Ti3O5 in No. 36
functional: r2SCAN+U
largest site-resolved magnetic moment: 0.66 Bohr magnetons
magnetization: 0.00 T
E(lowest non-FM order) − E(FM): -6 meV per magnetic atom

Gd6Si3B in Amm2
functional: DFT (r2SCAN)
net magnetic moment μ: 4.71 μ_B/atom

MgIr2S4 in No. 227, temperature: 300
functional: Boltzmann equation in PET-MAD, on a structure that the potential relaxed and DFT didn't
wave-like tunneling fraction of κ_L at 300 K from the Boltzmann transport equation with a machine learning potential: 1.17 %
MLIP-BTE ratio of four-phonon to total scattering for heat-conducting modes at T = 300 K: 3.1 %
phonon mean free path at 50% cumulative lattice thermal conductivity at 300 K (BTE, machine-learning potential): 220.4 nm
a-axis lattice thermal conductivity at 300 K (BTE, machine-learned potential): 20.77 W/m·K
MLIP-BTE κ_l ∥ b at 300 K: 20.77 W/m·K
κ_L,c(300 K) from MLIP + phonon BTE: 20.77 W/m·K

WReB in P4/mbm
functional: DFT (r2SCAN)
cell volume per atom: 11.8 Å^3/atom

SiP in No. 6
functional: DFT (r2SCAN)
cell volume per atom: 22.1 Å^3/atom
lab value: SiP (Cmc21): volume = 20.64 Å³/atom (293 K, diffraction)

Sc2NiCu in No. 225, (111) face, spin polarization neglected
functional: r2SCAN+rVV10
γ_surf: 1.75 J m⁻²

KAu8Ga14 in I4/mmm
functional: r2SCAN+rVV10
net magnetic moment μ: 0.00 μ_B/atom

AgCuHgZnI6 in C2
functional: r2SCAN+rVV10
cell volume per atom: 34.5 Å^3/atom

HgGa2O4 in No. 227, compare: mixture
functional: LDA against the same mixture relaxed again
LDA energy relative to the mixture of competing phases: 20 meV/atom

Sb2TeS2 in No. 166
functional: r2SCAN+rVV10
net magnetic moment μ: 0.00 μ_B/atom

AlWO4 in No. 31
functional: r2SCAN+U
net magnetic moment μ: 0.00 μ_B/atom

Ni4VO4(PO4)F2 in P21/c
functional: r2SCAN+U
calculated band-gap energy: 2.99 eV

RuBe2 in No. 189
functional: DFT (r2SCAN)
density ρ: 6.27 g/cm^3
energy above the convex hull of competing phases: 449 meV/atom
cohesive energy E_c: 4.61 eV/atom
density of states at the Fermi energy: 0.46 per eV per atom

ZnAl2GeN4 in No. 31
functional: DFT (r2SCAN)
shear modulus: 117 GPa
E-modulus: 294 GPa

YSnSi in Cmcm
functional: DFT (PBEsol)
resistivity of a square wire of width 8 nm at 300 K: 20.5 μΩ cm

Mg4VO5 in P-3m1, temperature: 300
functional: r2SCAN+U
Γ_4ph/Γ_total of heat-carrying phonons at 300 K (r2SCAN+U, BTE): 9.9 %
phonon mean free path at 50% cumulative lattice thermal conductivity at 300 K (BTE, r2SCAN+U): 27.5 nm
enhancement of lattice thermal conductivity by isotopic purification at 300 K (r2SCAN+U): 10.5 %